PBEsol run on Bi3AsTe3 (No. 11), (010)-oriented surface, film 8.6 angstroms in thickness (remark: doubtful: the gap is so narrow that the bands may be crossed or inverted) finished: calculated band gap = 0.08 eV
HSEsol run on gray As (R-3m), sheet, 2 layers finished: calculated band gap = 1.41 eV [experiment: bulk As (amorphous): band gap 1.18 eV (300 K)]
HSEsol run on GaNi2V (No. 139) finished: calculated band gap = 0.00 eV
r2SCAN+SOC run on Mo2Ti3 (No. 166), (0001)-oriented surface, film 18.3 angstroms in thickness finished: calculated band gap = 0.00 eV
HISS run on Ni3SrGe2 (No. 194), (10-10)-oriented surface, film 3.5 angstroms in thickness finished: calculated band gap = 0.00 eV
HISS run on Nb6Ta (No. 139), (100)-oriented surface, film 6.5 angstroms in thickness finished: calculated band gap = 0.00 eV
r2SCAN run on ZnPtSr, (10-10) thin film, slab thickness of about 12 Å, indexed in the ordered cell, Sr atoms nearest the surface replaced with La finished: calculated band gap = 0.00 eV
HSE06 run on Ga4Mn3 (No. 166), (10-11)-oriented surface, film 3.5 angstroms in thickness finished: calculated band gap = 0.00 eV
HSE06 run on WV2Si2 (No. 127), (100)-oriented surface, film 9.7 angstroms in thickness finished: calculated band gap = 0.00 eV
r2SCAN run on ordered Sn0.25Ge0.75Se0.75Te0.25 (No. 160), (11-20)-oriented surface, film 8.1 angstroms in thickness finished: calculated band gap = 1.00 eV
HSE06 run on YHf2N3, (11-20) film, about 10 Å thick (on the ordered crystal's own axes), with Sc for the outermost Y finished: calculated band gap = 0.00 eV
HSE06 run on zircon-type ScAsO4 (I41/amd), (110) surface, 7.1 Å film finished: calculated band gap = 5.22 eV
HISS run on Sc5Si2Te2, (001) thin film, slab thickness of about 11 Å, indexed in the ordered cell, Sc atoms nearest the surface replaced with La finished: calculated band gap = 0.00 eV
HSE06 run on ordered NbW0.5Mo0.5, (110) thin film, approximately 9 Å thick, with Ta on the outermost Mo sites finished: calculated band gap = 0.00 eV
HSE12 run on PdRu3Zr2Si3 (No. 38), (110)-oriented surface, film 7.1 angstroms in thickness finished: calculated band gap = 0.00 eV
HSE06 run on CdNa6Ge2 (No. 12), (010)-oriented surface, film 10.4 angstroms in thickness finished: calculated band gap = 0.00 eV
HISS+SOC run on InHg2RbTe4 (No. 23), (010)-oriented surface, film 13.2 angstroms in thickness finished: calculated band gap = 2.49 eV
HSE06 run on ordered In0.2Al0.8P0.2Sb0.8 (No. 82), (100)-oriented surface, film 14.4 angstroms in thickness finished: calculated band gap = 0.92 eV
LDA run on UAsS (No. 129), (100)-oriented surface, film 9.5 angstroms in thickness finished: calculated band gap = 0.00 eV [experiment: bulk UAsS (P4/nmm): band gap 0 eV (a metal, no gap)]
HSE06 run on NbW2TiO8, (010) thin film, slab thickness of about 10 Å, indexed in the ordered cell, O atoms nearest the surface replaced with Se finished: calculated band gap = 0.00 eV
r2SCAN run on WHfO4 (No. 109), (110)-oriented surface, film 9.6 angstroms in thickness (remark: doubtful: the gap is so narrow that the bands may be crossed or inverted) finished: calculated band gap = 0.08 eV
HSE06 run on Au2SrP (No. 119), (100)-oriented surface, film 4.3 angstroms in thickness finished: calculated band gap = 0.00 eV
HSE03 run on Cu5Au6Ni (No. 71) finished: calculated band gap = 0.00 eV
HSE06 run on Sn2Zr4CN (No. 164) finished: calculated band gap = 0.00 eV